First-principles data

ordered WSe1.5S0.5, 2D sheet, uniaxial strain of +1% parallel to the shortest primitive vector / HSE06@PBE / valence band maximum below the vacuum level: 5.38 eV
1T-HfS2 (P-3m1), -1% biaxial strain in the (0001) plane / PET-OMat-S+D3(BJ) (machine-learned potential) / V/N: 21.1 Å3/atom
24R-SiC, +0.75% isotropic strain within the (0001) plane / MACE-MPA-0 (machine-learned potential) / V/N: 10.7 Å3/atom; vs measured: unstrained SiC (24-layer polytype, R3m): volume 10.37 Å³/atom (diffraction)
Al3PAs2 (P3m1), on the lattice of Ga3PAs2 / WC / average electron effective mass: 0.32 m0
Au4PbSnP4 (Amm2) / r²SCAN / computed bandgap: 0.00 eV
β-cristobalite SiO2 (I-42d), +1% biaxial strain in the (001) plane / HSE06@PBE / computed bandgap: 7.48 eV; vs measured: unstrained SiO2 (α-quartz, P3121): band gap 8.9 eV
trigonal ordered In0.5Ga0.5As (P3m1), +1.5% isotropic strain within the (11-20) plane / PET-MAD-S 1.6 (machine-learned potential) / strain energy: 4.300 meV/atom / mean in-plane stress (negative in compression): 1.762 GPa
cubic SrRuO3 (Pm-3m) / PBE / magnetic moment: 0.36 μ_B/atom; vs measured: SrRuO3 (orthorhombic distorted perovskite (GdFeO3 type), Pnma): saturation moment per atom 0.28 μB (high-field magnetization)
tetragonal CdSnO2 (P4mm), under an applied pressure of 2 GPa / rev-vdW-DF2 / V/N: 16.3 Å3/atom
monoclinic ZnNSe3 (C2/m), under an applied pressure of 4.5 GPa / LDA / electronic density of states near the Fermi level (within about 0.2 eV): 0.244 states/eV per atom
LuNi5 (P6/mmm), +1% uniaxial strain along [1-100] / MACE-MPA-0 (machine-learned potential) / V/N: 13.3 Å3/atom; vs measured: unstrained LuNi5 (P6/mmm): volume 13.39 Å³/atom (diffraction)
tetragonal LuNaSSe (I41md) / HSE06@PBE / computed minimum direct band gap: 2.914 eV